{"compound": "Na2LuAgI6", "space_group": "Fm-3m, no. 225", "method": "PET-OMAD-S+D3(BJ) (machine-learned potential)", "remark": "without LO-TO splitting", "maximum zone-center phonon frequency (no LO-TO splitting) [1/cm]": 150}
{"compound": "ordered Cd0.5Zn0.5S", "space_group": "P3m1, no. 156", "system": "[0001] axis strained uniaxially by +1%", "method": "HSE06@PBE", "computed lowest direct bandgap [eV]": 2.375}
{"compound": "Ti2HfMoSi4", "space_group": "Pmm2, no. 25", "system": "under 2 GPa", "method": "DFT (PBE)", "remark": "doubtful", "electronic density of states near the Fermi level (within about 0.2 eV) [states/eV per atom]": 0.628}
{"compound": "β-Sn", "space_group": "I41/amd, no. 141", "system": "+0.5% biaxial strain parallel to (110)", "experiment": "unstrained Sn (I41/amd): volume 27.06 Å³/atom (298 K, diffraction)", "method": "GFN1-xTB (tight binding)", "volume [A^3/atom]": 22.4}
{"compound": "PdNiGe", "space_group": "P3m1, no. 156", "system": "+1.6% biaxial strain parallel to (0001)", "method": "DFT (PBEsol)", "remark": "doubtful: it relaxed to a cell whose proportions differ from the given one's by over 8%", "electronic density of states near the Fermi level (within about 0.2 eV) [states/eV per atom]": 0.568, "strain energy Es [meV/atom]": 3.488, "average in-plane normal stress (+ tensile, − compressive) [GPa]": 3.248}
{"compound": "Ge2SiN4", "space_group": "Cc, no. 9", "system": "-3% biaxial strain parallel to (010)", "method": "DFT (PBEsol)", "remark": "doubtful", "harmonic mean of the directional hole effective masses [m_0]": 1.181, "strain energy Es [meV/atom]": 29.52}
{"compound": "Cu2Ti3TeP6O24", "space_group": "R3, no. 146", "system": "+1.5% biaxial strain parallel to (0001)", "method": "r2SCAN meta-GGA", "strain energy Es [meV/atom]": 3.495, "average in-plane normal stress (+ tensile, − compressive) [GPa]": 2.978}
{"compound": "Co2Ag", "space_group": "I4/mcm, no. 140", "method": "DFT (PBEsol)", "total magnetic moment per atom [μ_B/atom]": 1.17}